DFT results

In experiments on CaO (Fm-3m), the volume is 13.91 Å³/atom (diffraction). rock-salt CaO in Fm-3m was studied in r²SCAN0, where its cell volume per atom equals 13.7 Å³/atom.
Experimentally, CrPt3 (Pm-3m) has a volume of 14.52 Å³/atom (diffraction). L12-ordered CrPt3 was studied in LAK, where its cell volume per atom equals 15.5 Å³/atom.
Measurements on GeIn2Li2S6 (Cc) find a volume of 22.29 Å³/atom (296 K, diffraction). Within vdW-DF3-opt2, GeIn2Li2S6 in Cc, monoclinic is found to have a cell volume per atom of 22.4 Å³/atom.
In the lab, MgTe (P63mc) shows a volume of 32.42 Å³/atom (diffraction). Within r²SCAN0, wurtzite MgTe in P63mc, hexagonal is found to have a cell volume per atom of 33.5 Å³/atom.
Experiment gives CoSi2 (Fm-3m) a volume of 12.87 Å³/atom (diffraction). fluorite-type CoSi2 in Fm-3m was studied in vdW-DF2, where its cell volume per atom equals 13.7 Å³/atom.
Measurements on FeSiO3 (Pbca) find a volume of 10.94 Å³/atom (297 K, diffraction). Within PBE+U, FeSiO3 in Pbca is found to have a cell volume per atom of 11.6 Å³/atom.
Measurements on HgIn2Te4 (I-4) find a volume of 33.81 Å³/atom (diffraction). Within RPBE, defect chalcopyrite HgIn2Te4 is found to have a cell volume per atom of 39.9 Å³/atom.
full-Heusler GaHfPd2 was studied in rev-vdW-DF2, where its cell volume per atom equals 16.3 Å³/atom.